Simulation summary

| compound | symmetry | case | functional | remark | V/N [Å^3/atom] | experiment |
|---|---|---|---|---|---|---|
| monoclinic C4H21NO6 | #11 | - | r²SCAN+D3(BJ) | doubtful: two programs disagree under rVV10 | 7.6 | volume 8.33 Å³/atom (150 K, diffraction) |
| orthorhombic SnH3BrClF | #62 | - | HSE06+D3(BJ) | - | 21.4 | - |
| SiN | Pnnm | - | WC | - | 12.6 | - |
| hexagonal Sc6RuSe2 (scandium ruthenium selenide) | #189 | - | PET-OMat-S (machine-learned potential) | - | 20.3 | - |
| tetragonal Na2Zn2AsP | #115 | - | HSE06 hybrid DFT | - | 19.8 | - |
| FeIn2SnO6 | R-3 | spins alternating (0001) planes | r2SCAN meta-GGA | doubtful: the cell isn't fully relaxed | 12.4 | - |
| monoclinic CH7N7O4 | #7 | biaxial ε_∥ = -1%, (001) plane | PET-OMAD-S+D3(BJ) (machine-learned potential) | - | 8.8 | unstrained CH7N7O4 (Pc): volume 9.59 Å³/atom (293 K, diffraction) |
| cubic BaSmPt4 intermetallic | #216 | - | optPBE-vdW | - | 21.0 | - |
| orthorhombic TaNb2Cr2N5 (tantalum niobium chromium nitride) | #44 | - | DFT (PBEsol) | - | 9.8 | - |
| PtCoCu2Al6 | P3m1 | - | r2SCAN meta-GGA | - | 14.6 | - |
| rhombohedral Ti2SSeTe2 | #160 | - | rVV10 | - | 24.7 | - |
| CdAlF5 | Immm | - | HSE06 hybrid DFT | - | 13.3 | - |
| Pd2S3 | R-3 | - | r2SCAN meta-GGA | - | 18.5 | - |
| L10 FeNi | #123 | under uniaxial strain of +2.4% in the [001] direction | EAM (force field) | - | 10.3 | unstrained FeNi (P4/mmm): volume 11.49 Å³/atom (diffraction) |
| rhombohedral InGaAl3Sb5 (indium gallium aluminum antimonide) | #160 | biaxial ε_∥ = -3%, (0001) plane | r2SCAN meta-GGA | - | 29.2 | - |
| YSc2S3 | P-3m1 | -1% uniaxial strain along [11-20] | MACE-MPA-0 (machine-learned potential) | - | 18.8 | - |
| wurtzite MgTe | - | - | r²SCAN0 | - | 33.3 | volume 33.00 Å³/atom (diffraction) |
| orthorhombic SrSiOSe2 | #19 | - | DFT (PBEsol) | - | 22.9 | - |
| rhombohedral perovskite LaNiO3 | - | biaxial ε_∥ = -1.5%, (0001) plane | r2SCAN meta-GGA | - | 10.9 | unstrained LaNiO3 (R-3c): volume 11.30 Å³/atom (diffraction) |
| tetragonal MnFeAu4Ga2 intermetallic | #123 | - | DFT (PBEsol) | - | 15.5 | - |
| triclinic C2H6N10S2 | #2 | P = 1.5 GPa | rVV10 | - | 10.0 | - |
| monoclinic C7H12Cl6N6O6 | #5 | P = 3 GPa | HSE06+D3(BJ) | - | 10.4 | C7H12Cl6N6O6 (C2) at ambient pressure: volume 12.30 Å³/atom (295 K, diffraction) |
| Cu6SnMoS8 | F-43m | at 8 GPa | DFT (PBEsol) | - | 17.4 | - |
| orthorhombic Rh3Zn intermetallic | #44 | - | DFT (PBEsol) | - | 13.4 | - |
| Cs2SrSnGeS4 | Cm | - | SevenNet-0 (machine-learned potential) | - | 32.6 | - |
| trigonal MgZn5Se2Te4 | #156 | biaxial ε_∥ = -2.4%, (0001) plane | PET-OMat-S (machine-learned potential) | - | 27.4 | - |
| hexagonal NbP2 (niobium phosphide) | #191 | - | r2SCAN meta-GGA | - | 14.8 | - |
| rhombohedral Nb2V3Fe intermetallic | #166 | biaxial ε_∥ = -0.8%, (0001) plane | SevenNet-0 (machine-learned potential) | - | 14.5 | - |
| alpha-N | Pa-3 | at 1.5 GPa | rev-vdW-DF2 | doubtful: the pseudopotential, basis or grid may have caused an error | 17.0 | - |
| monoclinic NaTaI6 (sodium tantalum iodide) | #12 | biaxial ε_∥ = +1%, (010) plane | r²SCAN+D3(BJ) | - | 39.5 | - |
| monoclinic C12H12S4 | #14 | P = 1 GPa | r²SCAN+D3(BJ)-ATM | - | 9.5 | C12H12S4 (P21/c) at ambient pressure: volume 10.66 Å³/atom (296 K, diffraction) |
| P3Cl14Br | I4/m | -3% uniaxial strain along [110] | r2SCAN meta-GGA | - | 26.2 | - |